Calculated properties

| Crystal | Space group | System | Functional | Remark | Result | lab value |
|---|---|---|---|---|---|---|
| In2GaSb3Te9 | - | two-dimensional crystal | GGA-PBEsol | doubtful | ionization potential 4.8 eV | - |
| KYF4 | R-3m | - | r²SCAN+SOC | - | enthalpy of formation -4.0 eV atom⁻¹ | - |
| rock-salt CdO | - | - | GGA-PBE | - | density of states within about 0.4 eV of the Fermi energy 0.045 states/eV per atom | - |
| Al3InN4 | P-43m | - | HSEsol | doubtful: it includes the strain energy of another functional's geometry | alloy formation enthalpy from the F-43m parent compounds AlN and InN 52.11 meV/atom | - |
| Ti8C5 | R-3m | neutral vacant C site (site 3 of 3), cell size N_atoms = 26 | r²SCAN | - | density of states within about 0.4 eV of the Fermi energy 0.554 states/eV per atom | - |
| orthorhombic tridymite (SiO2) | C222_1 | - | SevenNet-0+D3(BJ) (machine-learned potential) | - | enthalpy of formation -2.9 eV atom⁻¹ | SiO2 (α quartz, P3121): formation enthalpy = -911 kJ/mol (298.15 K) |
| Sb2SeTe2 | R3m | - | r²SCAN+D3(BJ) | - | mean atomic volume 31 Å^3/atom | Sb2SeTe2 (R-3m): volume = 30.32 Å³/atom (302 K, diffraction) |
| SnSi2Ge3 | P3m1 | S substituting for Ge (next to 1 Ge and 3 Sn), 1 in 12 | LDA | - | substitution energy 0.2 eV | - |
| Ni8GeSi3 | Pm | neutral vacant Ni site (site 2 of 8), cell size N_atoms = 24 | GGA-PBEsol | - | average outward displacement of the defect's nearest neighbors -0.021 Å; largest host-atom relaxation distance 0.074 Å | - |
| Ga3Al2As4Sb(010) surface | Imm2 | 6.2 Å thick layer | GGA-PBE | - | computed band-gap energy 0.0 eV | - |
| MgZnSSe | P3m1 | - | SevenNet-0 (machine-learned potential) | - | mean atomic volume 23 Å^3/atom | - |
| Sn2GeSi | P3m1 | - | GGA-PBEsol | - | enthalpy of formation 0.1 eV atom⁻¹ | - |
| Sc3Cd(0001) surface | P6_3/mmc | 10.4 Å thick layer | GGA-PBE | - | density of states within about 0.2 eV of the Fermi energy 1.855 states/eV per atom | - |
| chalcopyrite MgSiAs2 | - | neutral vacant Mg site, 32-atom supercell, referenced to the pure elements | LAK | doubtful: it includes the strain energy of another functional's geometry | defect formation energy 3.4 eV | - |
| Zn2Al5 | C2/m | neutral vacant Al site (next to 10 Al and 2 Zn), 35-atom supercell, Zn-rich conditions | LDA | doubtful: it includes the strain energy of another functional's geometry | defect formation energy 0.7 eV | - |
| FeB-type HfSi | Pnma | (001) surface, 10.4 Å film | GGA-PBEsol | - | mean nearest-neighbour (NN) spacing 2.548 Å; height difference between the highest and lowest nuclei in the film 9.456 Å; shortest interatomic contact 2.411 Å | - |
| CaSc2ZrO6(010) surface | P2_1/c | 5.1 Å thick layer | PET-OMat-S (machine-learned potential) | - | surface energy 0.7 J m-2 | - |
| ScAlN2 | R-3m | Sn at the Al position, 1/7 substitution | GGA-PBEsol | - | substitution energy 4.0 eV | - |
| Hf3W3BiSb | R3 | - | PET-OMAD-S (machine-learned potential) | - | mean atomic volume 19 Å^3/atom | - |
| antifluorite Rb2Se | Fm-3m | (110) surface, 23.0 Å film | PBE0@PBE | - | electron affinity χ 1.3 eV | - |
| InAl2P3(11-20) surface | P3m1 | 8.0 Å thick layer | GLLB-SC | - | computed band-gap energy 2.7 eV | - |
| KLaHf2O6(100) surface | I-42m | 5.7 Å thick layer | SevenNet-0 (machine-learned potential) | - | surface energy 0.8 J m-2 | - |
| InGa3S4 | P3m1 | Cl at the S position (site 3 of 4), 1/16 substitution | r²SCAN+D3(BJ) | doubtful: the moment doesn't fit the electron count, so bands are partly filled on this k-mesh | total magnetization of the cell 0.556 Bohr magnetons; largest atomic spin magnetic moment 0.073 Bohr magnetons | - |
| Sr2HfZrO6 | P4/mmm | - | GGA-PBE | - | mean atomic volume 14 Å^3/atom | - |
| Na6AsPS4Se4 | P1 | - | HSE06+D3(BJ) | - | computed band-gap energy 2.0 eV | - |
| HfTiV2O8 | C222 | - | GGA-PBE | doubtful: it includes the strain energy of another functional's geometry | alloy formation enthalpy from the I-4m2 parent compounds TiVO4 and HfVO4 -0.124 meV/atom | - |
| LaRu2Cd2B | P4/mmm | Ag at the Ru position, 1/8 substitution | GGA-PBEsol | - | substitution energy 0.3 eV | - |
| fcc Ni | - | - | LDA | - | net magnetization 0.6 μ_B/atom | saturation moment per atom = 0.6 μB (bulk) |
| MgZnSi2O6 | R3 | neutral O vacancy (next to 2 Si and 1 Zn), 40-atom cell | GGA-PBEsol | - | average outward displacement of the defect's nearest neighbors -0.199 Å; largest host-atom relaxation distance 0.703 Å | - |
| paraguanajuatite (Bi2Se3) | - | - | vdW-DF | doubtful: it includes the strain energy of another functional's geometry | enthalpy of formation -0.3 eV atom⁻¹ | formation enthalpy = -139.95 kJ/mol |
| TlBi | F-43m | (110) surface, 19.4 Å film | rVV10 | doubtful: the cells may differ in a second way, such as a distortion that only some of them made, so their differences needn't come from the stated change | density of states within about 0.2 eV of the Fermi energy 0.209 states/eV per atom | - |
| WSiO4(110) surface | I4_1md | 6.5 Å thick layer | r²SCAN | - | surface energy 1.1 J m-2 | - |